Experimentally, Ba0.6Sr0.4TiO3 (alloy, Pm-3m) has an optical gap of 3.1 eV (ceramic, UV-vis absorption). With PBE, we obtain for ordered Ba0.6Sr0.4TiO3 (C2/m) a calculated band-gap energy of 1.8 eV. Experiment gives Br9Rb3Sb2 (P-3m1) an optical gap of 2.48 eV. With an optimally tuned hybrid with spin-orbit coupling, we obtain for Br9Rb3Sb2 (P-3m1) (based on the r²SCAN-rVV10 crystal structure) a calculated band-gap energy of 3.0 eV. Calculations on ilmenite nickel titanate (geometry: r2SCAN+U) with CAM-B3LYP yield a calculated band-gap energy of 7.4 eV. In experiments on SbO2 (Pna21), the band gap is 3.26 eV (powder, UV-vis absorption at room temperature). With PBE0, we obtain for SbO2 (Pna21) a calculated band-gap energy of 4.1 eV. When CsGeB3O7 (Pna21) is measured, the band gap is 5.76 eV. With G0W0 from r2SCAN, we obtain for CsGeB3O7 (Pna21) (on the r2SCAN structure) a calculated band-gap energy of 8.3 eV. With revPBE+D3, we obtain for AlI3 (aluminum iodide) (P21/c) a calculated band-gap energy of 3.0 eV. Experimentally, CdS4Sc2 (Fd-3m) has an optical gap of 2.3 eV (spinel, optical absorption). With an optimally tuned hybrid with spin-orbit coupling, we obtain for CdS4Sc2 (Fd-3m) (geometry: r2SCAN) a calculated band-gap energy of 2.4 eV. Calculations on Be4H2O9Si2 (Cmc21) with revPBE yield a calculated band-gap energy of 5.8 eV. Calculations on EuPO4 (europium phosphate) (P21/c) with LDA yield a calculated band-gap energy of 0.0 eV. With PBEsol-1/2, we obtain for B11Ba4FO20 (Cmc21) (geometry: r2SCAN) a calculated band-gap energy of 7.7 eV. When CaAlSiN3 (alloy, Cmc21) is measured, the band gap is 5.0 eV. Calculations on CaAlSiN3 (CASN) (Cc) (geometry: r2SCAN) with r2SCAN0 yield a calculated band-gap energy of 5.8 eV. Experimentally, YPtSb (F-43m) has a band gap of 0.16 eV (high-temperature resistivity). With DD-RSH-CAM, we obtain for YPtSb (yttrium platinum antimonide) (F-43m) (geometry: r2SCAN) (remark: without spin–orbit coupling, which may invert its bands) a calculated band-gap energy of 0.7 eV.